Calculated properties

At the HSE06 level, spinel zinc cobaltite (remark: without LO-TO splitting) shows a highest phonon wavenumber at q = 0 (without LO–TO splitting) of 749 cm-1. As measured, ZnCo2O4 (spinel, Fd-3m) has a highest zone-centre phonon of 686.31 cm⁻¹ (A1g, highest Raman mode, cation-disordered electrodeposited film, Raman spectroscopy).
According to LAK, cubic BaZrO3 [Pm-3m] has a lattice constant a of 4.240 Å. Experimentally, it has a = 4.193 Å (polycrystal, X-ray diffraction).
At the r2SCANh level, orthorhombic barium carbonate [Pnma] shows a calculated VBM–CBM gap of 5.95 eV.
At the SCAN level, osmium diselenide (OsSe$_2$) [Pa$\bar{3}$] shows a lattice constant a of 5.937 Å. In the lab, OsSe2 (Pa-3) shows a = 5.94 Å (C2 (pyrite type), diffraction).